{"formula": "SnGeSi4", "sg": "Imm2", "case": "at 0.5 GPa", "xc": "PET-OMat-S (machine-learned potential)", "lattice thermal conductivity (κxx + κyy + κzz)/3 at 300 K [W/m-K]": 42.98, "isotropic average of the lattice thermal conductivity tensor at 300 K in the absence of isotopic disorder [W/m-K]": 48.10}
{"formula": "Mg5ZnO6 (magnesium zinc oxide)", "sg": "P2/m", "xc": "PET-OMat-S (machine-learned potential)", "lattice thermal conductivity (κxx + κyy + κzz)/3 at 300 K [W/m-K]": 11.80, "isotropic average of the lattice thermal conductivity tensor at 300 K in the absence of isotopic disorder [W/m-K]": 12.25}
{"formula": "fluorite-type Cl2Sr", "xc": "r²SCAN", "lattice thermal conductivity (κxx + κyy + κzz)/3 at 300 K [W/m-K]": 2.912, "isotropic average of the lattice thermal conductivity tensor at 300 K in the absence of isotopic disorder [W/m-K]": 2.935, "experiment": "thermal conductivity 2.3 W/(m K) (300 K)"}
{"formula": "ordered Sn0.5Ge0.5O2", "sg": "I-4m2", "xc": "PET-OMAD-S (machine-learned potential)", "lattice thermal conductivity (κxx + κyy + κzz)/3 at 300 K [W/m-K]": 11.44, "κ_lat ⊥ c at 300 K [W/m-K]": 11.73, "lattice thermal conductivity in the c direction at 300 K [W/m-K]": 10.87, "isotropic average of the lattice thermal conductivity tensor at 300 K in the absence of isotopic disorder [W/m-K]": 11.59}
{"formula": "Cu2PbO2", "sg": "C2/c", "xc": "PBEsol", "remark": "doubtful", "lattice thermal conductivity (κxx + κyy + κzz)/3 at 300 K [W/m-K]": 2.220, "isotropic average of the lattice thermal conductivity tensor at 300 K in the absence of isotopic disorder [W/m-K]": 2.229}
{"formula": "rutile SnO2", "sg": "P42/mnm", "case": "+3.6% biaxial strain in the (110) plane", "xc": "PET-OMat-S (machine-learned potential)", "lattice thermal conductivity (κxx + κyy + κzz)/3 at 300 K [W/m-K]": 19.09, "κ_lat ⊥ c at 300 K [W/m-K]": 16.75, "lattice thermal conductivity in the c direction at 300 K [W/m-K]": 23.79, "isotropic average of the lattice thermal conductivity tensor at 300 K in the absence of isotopic disorder [W/m-K]": 19.68, "experiment": "unstrained SnO2 (P42/mnm): thermal conductivity 0.311 W/(cm K) (ceramic, 315 K, 98 wt% SnO2, bulk density 6.5 g/cm3); unstrained SnO2 (rutile, P42/mnm): thermal conductivity 55 W/(m K) (in the basal plane); unstrained SnO2 (tetragonal, P42/mnm): thermal conductivity 51.4 W/(m K) (single crystal, along c, 298 K, laser flash)"}
{"formula": "ordered Mg0.75Zn0.25O", "sg": "P-6m2", "case": "+3% strain applied along the [11-20] axis", "xc": "r²SCAN", "lattice thermal conductivity (κxx + κyy + κzz)/3 at 300 K [W/m-K]": 29.52, "κ_lat ⊥ c at 300 K [W/m-K]": 28.07, "lattice thermal conductivity in the c direction at 300 K [W/m-K]": 32.42, "isotropic average of the lattice thermal conductivity tensor at 300 K in the absence of isotopic disorder [W/m-K]": 30.68}
{"formula": "rutile HfO2", "sg": "P42/mnm", "xc": "PBEsol", "remark": "doubtful: two programs disagree under PBEsol", "lattice thermal conductivity (κxx + κyy + κzz)/3 at 300 K [W/m-K]": 25.51, "κ_lat ⊥ c at 300 K [W/m-K]": 22.13, "lattice thermal conductivity in the c direction at 300 K [W/m-K]": 32.26, "isotropic average of the lattice thermal conductivity tensor at 300 K in the absence of isotopic disorder [W/m-K]": 25.65, "experiment": "HfO2 (phase not stated): thermal conductivity 1.73 W/(m K) (ceramic, density 9.0 g/cm3), thermal conductivity 1.14 W/(m K) (298 to 698 K)"}
{"formula": "In5Ga3As8", "sg": "R3m", "xc": "PET-OMAD-S (machine-learned potential)", "lattice thermal conductivity (κxx + κyy + κzz)/3 at 300 K [W/m-K]": 10.73, "κ_lat ⊥ c at 300 K [W/m-K]": 11.75, "lattice thermal conductivity in the c direction at 300 K [W/m-K]": 8.703, "isotropic average of the lattice thermal conductivity tensor at 300 K in the absence of isotopic disorder [W/m-K]": 10.78}
{"formula": "ordered Al0.5Ga0.5N", "sg": "Pmc21", "xc": "r²SCAN", "lattice thermal conductivity (κxx + κyy + κzz)/3 at 300 K [W/m-K]": 137.8, "isotropic average of the lattice thermal conductivity tensor at 300 K in the absence of isotopic disorder [W/m-K]": 145.4}
{"formula": "YAl2N3 (yttrium aluminum nitride)", "sg": "Cmc21", "xc": "PET-OMAD-S (machine-learned potential)", "lattice thermal conductivity (κxx + κyy + κzz)/3 at 300 K [W/m-K]": 14.77, "isotropic average of the lattice thermal conductivity tensor at 300 K in the absence of isotopic disorder [W/m-K]": 14.78}
{"formula": "zinc-blende BiIn", "xc": "r²SCAN", "remark": "doubtful: two programs disagree under PBEsol", "lattice thermal conductivity (κxx + κyy + κzz)/3 at 300 K [W/m-K]": 9.264, "isotropic average of the lattice thermal conductivity tensor at 300 K in the absence of isotopic disorder [W/m-K]": 9.271, "experiment": "BiIn (P4/nmm): thermal conductivity 0.011 W/(cm K)"}